Simulation summary

P8SeS3 in Cm was studied in r2SCAN+rVV10, where its ΔHf equals -0.08 eV per atom.
Within r2SCAN+D4, trigonal BeZn₃SSe₃ in P3m1 is found to have a theoretical minimum direct band gap of 2.435 eV.
rhombohedral MgBeZn₂Te₄ in R3m was studied in LAK, where its effective mass of electrons equals 0.16 m0.
Within EV93, Tl2TeS4 in I4/m (remark: doubtful) is found to have an effective mass of electrons of 0.75 m0.
GaPSe4 in P-42c was studied in HSEsol+SOC, where its theoretical minimum direct band gap equals 2.679 eV.
Within r2SCAN0, SrNbNO2 in I4cm (+1% uniaxial strain along [110], other dimensions held) is found to have a theoretical minimum direct band gap of 3.954 eV, a strain energy of 1.245 meV atom⁻¹ and an applied uniaxial stress (σ > 0 for tension) of 2.947 GPa. In experiments on unstrained SrNbNO2 (perovskite, I4/mcm), the band gap is 1.8 eV (powder, UV-vis diffuse reflectance spectroscopy).
Within r2SCAN+D3(BJ), tetragonal Zn₂SnSiAs₄ in I4̄ (remark: doubtful: it includes the strain energy of another functional's geometry) is found to have a ΔHf of -0.25 eV per atom.
trigonal InAl₂P₂As in P3m1 was studied in DFT-PBEsol, where its softest optical mode frequency at q = 0 (negative if unstable) equals 54.40 cm⁻¹, its orientationally averaged electronic relative permittivity εr,∞ equals 9.607 and its directionally averaged long-wavelength refractive index equals 3.100.
Within DFT-PBEsol, La2Cu2GeSn in P-6m2 is found to have a bulk elastic modulus of 79 GPa.
VP4 in C2/m was studied in PET-OMat-S (machine-learned potential), where its V/N equals 15.8 Å³ per atom.
Within DFT-PBEsol, tetragonal Ti₂WNbRu₄ in P4/mmm is found to have a ΔHf of -0.32 eV per atom.
Within AM05, NbSi2 in P21/m is found to have an electronic DOS in a window of about ±0.4 eV centered on the Fermi energy of 0.405 states/eV per atom.